Computed values

NbTa₃Se₁₆I₂ in No. 22 by PET-OMat-S (machine-learned potential) → ΔEf -0.55 eV atom⁻¹
wurtzite GaAs in No. 186, +3% isotropic strain within the (0001) plane by GFN1-xTB (tight binding) (remark: without LO-TO splitting) → highest optical phonon frequency at Γ 207 1/cm; vs observed: GaAs (P63mc): highest zone-centre phonon 267 cm⁻¹ (nanostructure, Raman scattering at room temperature)
In in No. 166 by PBEsol → V/N 26.1 Å³ per atom; vs observed: In (I4/mmm): volume 26.14 Å³/atom (diffraction)
NiAgAsCl in No. 160 by PBEsol (remark: doubtful: the average over energy may be far from the value at the Fermi level itself, and can even change the other way) → electronic DOS in a window of about ±0.2 eV centered on the Fermi energy 0.660 states/eV per atom
Nd3Fe3Sb7 in P63/m by PBE → ΔEf -0.56 eV atom⁻¹
ordered GeS₀.₂₅Te₀.₇₅ in No. 6, +2.25% isotropic strain within the (001) plane by GW (G0W0 from PBE) → computed band gap 0.50 eV
Zn₃Cd₂Mg₃Te₈ in No. 35 by PBEsol → V/N 31.4 Å³ per atom
Pt3Zn3Sn2 in Pmm2, +1% biaxial strain in the (010) plane by PBEsol → V/N 17.0 Å³ per atom
GaInSeTe in No. 156 by HSE06@PBE → computed band gap 0.83 eV
AlGa₂InSb₄ in No. 1, P1-type order, 67% pairs of dissimilar atoms by PBEsol → relative energy vs. Cm ordering -0.205 meV per atom
NiAs in Fm-3m by PBEsol (remark: doubtful: it includes the strain energy of another functional's geometry) → ΔEf -0.04 eV atom⁻¹; vs observed: NiAs (P63/mmc): formation enthalpy -0.38 eV/atom (298.15 K)
1T-VS₂, with the lattice vectors of CrS₂ by r2SCAN+rVV10 (remark: doubtful) → electronic DOS in a window of about ±0.2 eV centered on the Fermi energy 0.397 states/eV per atom, DOS spin polarization near EF 88.51 %